{"formula": "rhombohedral KMoN6", "sg": "R-3m, #166", "xc": "r2SCAN+rVV10", "cell volume per atom [Å³/atom]": 15}
{"formula": "BaAl2Se2S2", "sg": "F222", "xc": "HSE06", "cell volume per atom [Å³/atom]": 28}
{"formula": "Y3Au2Ga9", "sg": "Immm", "xc": "r2SCAN", "cell volume per atom [Å³/atom]": 19}
{"formula": "hexagonal CuScSn", "sg": "P6_3mc, #186", "xc": "optB86b-vdW", "cell volume per atom [Å³/atom]": 19}
{"formula": "orthorhombic RbOH·4H2O", "sg": "Amm2, #38", "xc": "r2SCAN+rVV10", "cell volume per atom [Å³/atom]": 8}
{"formula": "orthorhombic Pt3S4Tl2", "sg": "Immm, #71", "xc": "r2SCAN+rVV10", "cell volume per atom [Å³/atom]": 21}
{"formula": "NaEu2Cu2P3", "sg": "R-3m", "xc": "PBE", "cell volume per atom [Å³/atom]": 21}
{"formula": "patronite VS4", "sg": "C2/c", "xc": "r2SCAN+D4", "cell volume per atom [Å³/atom]": 21, "experiment": "volume = 20.99 Å³/atom (diffraction)"}
{"formula": "orthorhombic O4PoPt", "sg": "P2_12_12, #18", "xc": "r2SCAN+rVV10", "cell volume per atom [Å³/atom]": 13}
{"formula": "hexagonal B2C2Ti2W", "sg": "P-6m2, #187", "xc": "r2SCAN+rVV10", "cell volume per atom [Å³/atom]": 9}
{"formula": "NiHf2N2", "sg": "I4/mmm", "xc": "r2SCAN", "cell volume per atom [Å³/atom]": 12}
{"formula": "rhombohedral BaI6Th", "sg": "R3, #146", "xc": "r2SCAN", "cell volume per atom [Å³/atom]": 54}
{"formula": "hexagonal Ir3W2Zr3", "sg": "P6_3/mcm, #193", "xc": "PBE", "cell volume per atom [Å³/atom]": 18}
{"formula": "hexagonal BBeCo3Sc", "sg": "P6/mmm, #191", "case": "no spin", "xc": "r2SCAN", "cell volume per atom [Å³/atom]": 11}
{"formula": "tetragonal CuIrMo2Ti4", "sg": "P4/mmm, #123", "xc": "r2SCAN", "cell volume per atom [Å³/atom]": 15}
{"formula": "rhombohedral H12Li5Pt2", "sg": "R-3m, #166", "xc": "r2SCAN", "cell volume per atom [Å³/atom]": 9}